With evGW0 from r2SCAN, we obtain for SnInO3 (No. 162) an evGW0 direct band gap of 3.03 eV.
Calculations on Mn3Rb2O4 (No. 15) with r²SCAN yield a theoretical density of 4.67 g/cm3, an energy relative to competing phases of 7 meV per atom and a cohesion energy of 4.25 eV/atom.
With isotropic Eliashberg theory in r2SCAN, we obtain for La2ZnSb4 (P-4m2) a superconducting critical temperature T_c from the isotropic Eliashberg equations of 0.1 K.
Calculations on RuMgLaSrO6 (No. 4) with HSE06, on the structure from r2SCAN, of the electrons alone, at long wavelengths yield an index of refraction of 2.194 and a birefringence Δn of 0.013.
Calculations on SrGa2Te4 (I-4) with HSE06 yield a computed energy band gap of 2.41 eV. When SrGa2Te4 (I4/mcm) is measured, the band gap is 0.93 eV (powder, 295 K, diffuse reflectance).
With r2SCAN+U, we obtain for tetragonal TiPbO3 a cell volume per atom of 13.2 Å³/atom. As measured, it has a volume of 12.62 Å³/atom (298 K, diffraction).
With Boltzmann equation in the hybrid HSE06, with Mg's mass set to 86.6, we obtain for GaMg2AgS4 (No. 121) (temperature: 300, mass of: Mg, mass: 86.6) an off-diagonal share of the phonon thermal conductivity at 300 K in an HSE06 BTE calculation with the mass of one atomic species changed of 2.20 %, a four-phonon scattering fraction for heat-carrying phonons at 300 K (BTE, HSE06, one element's mass changed) of 26.1 %, a Λ_50% of κ_L accumulation (300 K, BTE, HSE06, one element's mass changed) of 93.4 nm, a κ_L along a at 300 K (HSE06 BTE, one element's mass changed) of 3.92 W/m·K, a lattice thermal conductivity along the b axis at 300 K from the Boltzmann transport equation in HSE06 with the atomic mass of one element changed of 3.92 W/m·K and a lattice thermal conductivity along the c axis at 300 K (BTE, HSE06) with the atomic mass of one element altered of 4.12 W/m·K.
With r2SCAN, averaged at 300 K, over all directions, we obtain for monoclinic Lu2O3 (No. 12) a direction-averaged hole mass of 2.88 m0.
Calculations on Ni16Co13 (No. 217) with r²SCAN yield a maximum on-site magnetic moment of 2.03 Bohr magnetons, a μ_0M_s of 1.31 T, an abs(P(E_F)) of 69 % and a ferromagnetic stabilization energy relative to the lowest competing magnetic order of 36 meV per magnetic atom.
Calculations on double perovskite WMgSr2O6 (No. 87) (gap: HSE06, wavelength: 589, thickness: 500) with r2SCAN with independent particles and HSE06's gap yield a polarization anisotropy of the absorption onset of 0.01 eV, an absorption coefficient at 589 nm of 0.00 per μm, a photovoltaic efficiency limit for an absorber thickness of 500 nm of 0.0 %, an ε_∞ (IPA) of 4.17 and an Abbe no. of 26.5.
With r2SCAN+DMFT at 600 K with no U on the anions, we obtain for VIn3O6 (No. 148) (remark: as a metal, which may be false) a DMFT optical conductivity integrated up to 0.5 eV, normalized to the band-structure value of 8 %, a daylight transmittance of a 10 nm film of the metal from dynamical mean-field theory of 88 %, an α_sol (flat metal surface, DMFT) of 84 %, a DMFT-calculated linear absorption coefficient for 633 nm light of 3.0 per μm, a DMFT reflectance at 633 nm of 16 % and a paramagnetic band gap in the DMFT optical calculation of 0.0 eV.
With HSE06, we obtain for PbFCl-type NdSeF (remark: 4f levels left out) a computed energy band gap of 1.72 eV.
Calculations on NbCuO3 (No. 12) with HSE06 yield an electronic dielectric constant of 4.58, a lowest optical phonon frequency at Γ of 42 cm^-1 and an ω_max(Γ) with LO–TO splitting of 959 cm^-1.
Calculations on BaS (No. 221) with HSE06 with spin-orbit coupling yield a signed inversion gap at the HSE06 level (positive if normal, negative if inverted) of 2.51 eV, an E_g (HSE06+SOC) of 2.48 eV and a HSE06 topological band gap of 0.00 eV.
Calculations on CaBr4 (No. 12) with r²SCAN yield a theoretical density of 3.37 g/cm3 and a cohesion energy of 2.84 eV/atom.
With r2SCAN+rVV10, we obtain for HgMg2Te3 (No. 9) a max. principal κ_L (300 K, BTE, r2SCAN) of 1.29 W/m·K.
Calculations on a (061) slab of Cr2SiB2 (No. 65) (spin-paired calculation) with r²SCAN yield a specific surface energy of 2.43 J/m^2.
Calculations on a (02-21) slab of AlFe5Mn2 (No. 166) with r²SCAN (remark: perhaps lowered by a distortion) yield a specific surface energy of 2.16 J/m^2.
With r²SCAN, we obtain for Ru2NbGd (No. 225) a formation energy of -0.21 eV/atom.
With r2SCAN+rVV10, we obtain for Sr2SiSe2S2 (No. 40) a cell volume per atom of 26.1 Å³/atom.
Calculations on Zn4MgO5 (No. 8) with HSE06 yield a formation energy of -1.78 eV/atom.
Calculations on HgMgTe2 (No. 122) with HSE06 yield a computed energy band gap of 1.63 eV.
Calculations on Hf2ZrN2 (R-3m) with the Boltzmann equation for a metal (on r2SCAN's electron-phonon coupling, with PBEsol's spin-orbit correction) yield an electronic mean free path ℓ at T = 300 K from r²SCAN, with any spin–orbit coupling correction included of 6.4 nm, a phonon contribution to the electrical resistivity at 300 K of 35.44 μΩ cm, a 300 K resistivity of 8-nm-wide square nanowires from r2SCAN, corrected for spin-orbit interaction where applicable of 40.8 μΩ cm, a τ_Drude (300 K, r2SCAN, SOC-corrected where applicable) of 12.7 fs, a resistivity anisotropy ρ_max/ρ_min (r2SCAN, with any spin-orbit correction) of 1.91 and an electrical resistivity due to phonon scattering at 300 K in the direction of highest conductivity (r²SCAN plus any spin-orbit coupling correction) of 24.16 μΩ cm.
With r²SCAN, we obtain for Co3Mn4 (No. 139) a cell volume per atom of 11.9 Å³/atom.
Calculations on In3PTe3 (No. 9) with r²SCAN yield a theoretical density of 5.43 g/cm3, an energy relative to competing phases of 20 meV per atom and a cohesion energy of 2.90 eV/atom.
With HSE06, we obtain for Sr3Ga3NbSi2O14 (P321) a lattice thermal conductivity κ_a at 300 K (Boltzmann transport, HSE06 hybrid functional) of 1.39 W/m·K, a b-axis lattice thermal conductivity at 300 K (HSE06, phonon BTE) of 1.39 W/m·K, a lattice thermal conductivity along the c axis at 300 K (BTE, HSE06) of 2.02 W/m·K, a MFP below which phonons contribute 50% of κ_lat at 300 K (HSE06, BTE) of 7.7 nm, a mean phonon thermal conductivity κ_ph at 300 K for isotopically pure material (Boltzmann transport, HSE06) of 1.61 W/m·K and a relative contribution of four-phonon processes to the scattering of heat-carrying modes at 300 K, from the Boltzmann transport equation with HSE06 of 18.9 %.
Calculations on BaTeS3 (No. 62) with G0W0@r2SCAN, with spin-orbit coupling where it matters, averaged at 300 K, over all directions yield a ⟨m_h*⟩ (G₀W₀) of 1.27 m0.
Calculations on Rb2PtAs2 (Cmcm) with r2SCAN+rVV10 yield a net magnetic moment μ of 0.00 μB per atom.
Calculations on a (10-11) slab of CoMo4Zr9 (No. 194) (spin-paired calculation) with r²SCAN yield a work function φ of 3.71 eV.
With Meep, on r2SCAN+rVV10, we obtain for GaNd5Te4 (No. 87) an extinction ratio of the wire-grid polariser at a wavelength of 365 nm of 16.3 dB and a wire grid polarizer transmission (365 nm) of 71 %.
With HSE06, we obtain for Cd3Mg2TeS4 (No. 36) a computed energy band gap of 2.51 eV.
Calculations on V2ScO6 (No. 8) with HSE06, on the structure from r2SCAN+U, of the electrons alone, at long wavelengths yield a n (HSE06) of 2.025 and a Δn (HSE06) of 0.112.